Computed values

Formula, Symmetry, Case, experiment, Method, Remark, Magnetic moment per atom [μB/atom]
YCoTeO6, "P-31c, no. 163", -, -, r2SCAN meta-GGA, -, 0.00
FeCoB2, "Amm2, no. 38", -2% uniaxial strain along [100], -, DFT-LDA, -, 0.21
MnPt5Ni6, "P4/mmm, no. 123", "+2% biaxial strain in the (001) plane, other dimensions held", -, DFT (PBEsol), -, 0.78
MnS2, "Pa-3, no. 205", -2.25% uniaxial strain along [111], -, LAK, -, 0.33
HfMoN2F2, "P-4m2, no. 115", on the lattice of HfZrN2F2, -, DFT (PBEsol), -, 0.32
Cr2FeCoO6, "R3, no. 146", +1% biaxial strain in the (11-20) plane, -, PBE0, -, 1.10
LiFeTiO4, "C2, no. 5", -, "LiFeTiO4 (spinel, Fd-3m): saturation moment per atom 0.011 μB (not the sample quenched from 1000 C)", PBE+U, -, 0.00
ScBiFe2O6, "R3, no. 146", "+4.5% biaxial strain in the (0001) plane, other dimensions held", -, DFT (PBEsol), "doubtful: the run may have ended in a false, metastable or unconverged electronic or spin state", 0.98
Fe12Ni8B6Sn3, "Fm-3m, no. 225", -, -, DFT (PBE), -, 0.78
Bi2MnFeO6, "R3, no. 146", -, -, DFT (PBE), -, 0.10
Gd5Fe2B6, R-3m, -, -, PBE+U, -, 2.71
SmS, "Fm-3m, no. 225", -, -, DFT (PBEsol), -, 2.92
CoFe, "P-6m2, no. 187", -1.5% biaxial strain in the (0001) plane, "unstrained CoFe (CsCl type (B2), Pm-3m): saturation moment per atom 2.35 μB (atomically ordered)", WC, -, 1.90
Sc2FeBiO6, "R3, no. 146", -, -, DFT (PBEsol), -, 0.50
O3-type NaCrS2, -, -3% biaxial strain in the (0001) plane, -, r2SCAN meta-GGA, -, 0.75
Ta2CrC3, "Immm, no. 71", +2% biaxial strain in the (001) plane, -, revPBE, -, 0.35
Ni3CdGe4O8, Pm, -, -, DFT (PBEsol), not the ground state, 0.38
Ce2NAs, "P3m1, no. 156", -, -, PBE0, -, 0.50
PbCrO3, Pm-3m, -, -, DFT-LDA, not the ground state, 0.37
Ru3Si, "Fm-3m, no. 225", -, -, DFT (PBEsol), -, 0.41
WFePtNi, P4mm, -, -, WC, -, 0.82
hexagonal Fe3Sn, -, +0.5% biaxial strain in the (0001) plane, "unstrained Fe3Sn (P63/mmc): saturation moment per atom 1.7 μB (single crystal, 2 K, SQUID magnetometry)", DFT (PBE), -, 1.74
Cs2AgVO4, Cmc21, -, -, PBE+U, -, 0.00
CoPd, "R-3m, no. 166", -0.75% biaxial strain in the (10-10) plane, unstrained CoPd (phase not stated): saturation moment per atom 1.16 μB, DFT (PBE), -, 1.10
Na3Ag2CoO4, Pmn21, -, -, r2SCAN meta-GGA, -, 0.00
MnFe2Ni9, "P4/mmm, no. 123", +1% biaxial strain in the (001) plane, -, r2SCAN meta-GGA, -, 1.34
Tc4Mn3B3, "Cmc21, no. 36", -, -, DFT (PBE), -, 0.00
MoReTe4, P-6m2, at 2 GPa, -, DFT (PBE), doubtful, 0.10
Co2Ni2CuPd, "P3m1, no. 156", "+2% uniaxial strain along [0001], other dimensions held", -, DFT (PBE), -, 0.84
HfZrCrN3, "P3m1, no. 156", -, -, RPBE, -, 0.36
YMnAs2, P4/nmm, -, -, DFT-LDA, -, 0.45
HfWTi2O8, "Cmmm, no. 65", "-3% uniaxial strain along [100], other dimensions held", -, DFT (PBEsol), -, 0.00